DFT (PBEsol) run on LaLu₃Te₄F₄ [Imm2] (remark: doubtful) finished: one-third of the trace of the high-frequency dielectric tensor = 9.030, orientationally averaged refractive index in the long-wavelength limit = 3.005
MACE-MPA-0 (machine-learned potential) run on Hf₂ZrTaN₄ [P3m1] (remark: without LO-TO splitting) finished: highest phonon wavenumber at q = 0 (without LO–TO splitting) = 618 cm-1
AM05 run on MgCu₂GeTe₂Se₂ [Fmm2] finished: ΔHf = -0.3 eV/atom
SevenNet-0 (machine-learned potential) run on AlLaSn [I4/mmm] finished: VRH shear modulus G = 21.87 GPa, Hill Young's modulus EH = 58.95 GPa, stiffness matrix element C11 = 91.05 GPa, stiffness matrix element C12 = 61.49 GPa, stiffness matrix element C13 = 43.72 GPa, stiffness matrix element C33 = 100.5 GPa
hybrid DFT (HSE06) run on CaHgBr2 [R-3m], on the lattice of CaHgI2 finished: computed band gap = 4.0 eV
GW (G0W0 from HSE06) run on Te₂Se [R3m], (0001)-plane biaxial strain: +2.4% finished: computed smallest direct gap = 0.871 eV
DFT (r2SCAN) run on HgP₂ [Pna2₁] finished: shear sound speed (polycrystalline) = 2.292 km/s, Debye temperature derived from elastic moduli = 267.0 K
hybrid DFT (HSE06) run on Mg₂LaNbO₆ [I4/m] finished: V/N = 14 Å³/atom
hybrid DFT (HSE06) run on Y2C electride [R-3m] finished: V/N = 23 Å³/atom; vs experiment: volume = 22.71 Å³/atom (diffraction)
DFT-LDA run on Zn2SeTe [Pmmn] finished: DOS within ~0.2 eV of EF = 0.277 states/eV per atom
HSEsol run on BaSrPtBr [P2₁/m] finished: computed band gap = 0.0 eV
MACE-MPA-0 (machine-learned potential) run on Sr₂Fe₂OSe₂F₂ [I4/mmm] finished: lowest Γ-point phonon frequency excluding acoustic modes (imaginary reported as negative) = 63.43 cm-1